LAK gives In4GaScN6 [P3] (lattice fixed to that of In4GaAlN6) a theoretical band-gap energy of 1.54 eV. CHGNet 0.3.0 (machine-learned potential) gives NaTaO3 [Pnma] (3 GPa) a V/N of 12.8 Å3/atom. Experiment gives NaTaO3 (Pnma) at ambient pressure a volume of 12.54 Å³/atom (diffraction). GGA-PBEsol gives hexagonal close-packed Al (remark: doubtful: the k-mesh, or the interpolation on it, may be too coarse) a V/N of 16.3 Å3/atom. As measured, Al (Fm-3m) has a volume of 16.41 Å³/atom (diffraction). r²SCAN predicts that Mg7CuO8 [R-3m] (at 10 GPa) has a net magnetic moment μ of 0.06 Bohr magnetons per atom. LDA gives ScGaAlN3 [P3m1] (shear strain of +5.4% between the [0001] and [11-20] directions) a strain-induced change in total energy of 12.32 meV per atom and a shear stress τ of 7.724 GPa. r²SCAN predicts that KAuCdS2 [P2/c] (uniaxial strain ε = +1% along [100]) has an electron band mass of 0.43 m_0. r2SCAN+rVV10 predicts that Ta2MoTe6 [P-6m2] has a ρ_calc of 8.126 g/cc, an average nearest-neighbor distance of 2.774 angstrom, a cell parameter a of 3.644 angstrom, a unit-cell edge length c of 21.74 angstrom and a mean Ta-site bond distance (CN = 6) of 2.790 angstrom. PET-OMAD-S (machine-learned potential) gives K2N2Cl [C2/m] a V/N of 23.3 Å3/atom. GGA-PBEsol gives Ni7Ge [P-6m2] a polycrystalline transverse sound velocity of 2.910 km/s and a θD from elastic constants of 441.7 K. r²SCAN predicts that PbHgS2 [C2/m] has a ρ_calc of 8.230 g/cc, an average nearest-neighbor distance of 2.796 angstrom, a cell parameter a of 13.44 angstrom, a b lattice parameter of 4.046 angstrom, a unit-cell edge length c of 7.072 angstrom and a β (conventional cell) of 97.83 deg. GGA-PBEsol gives ScWRu [Imma] (lattice fixed to that of ScWFe) a density of states within about 0.2 eV of the Fermi energy of 0.753 states/eV per atom. GGA-PBEsol predicts that MoNi7 [Fm-3m] (-4.5% biaxial (001) strain at constant perpendicular cell length) has a net magnetic moment μ of 0.02 Bohr magnetons per atom. GGA-PBEsol predicts that PrAgO3 [R-3c] (remark: doubtful: the gap is so narrow that the bands may be crossed or inverted) has a theoretical lowest direct band-gap energy E_dir of 0.112 eV. vdW-DF-cx gives MgCuCl3 [R-3] (remark: doubtful: it includes the strain energy of another functional's geometry) a formation energy per atom of -1.46 eV per atom. SevenNet-0 (machine-learned potential) predicts that Nb4W2AgCu [R-3m] has a formation energy per atom of 0.18 eV per atom. r²SCAN predicts that Na2CaGe [Fm-3m] has a ρ_calc of 2.776 g/cc, an average nearest-neighbor distance of 3.135 angstrom, a cell parameter a of 7.241 angstrom and a mean Na-site bond distance (CN = 8) of 3.135 angstrom.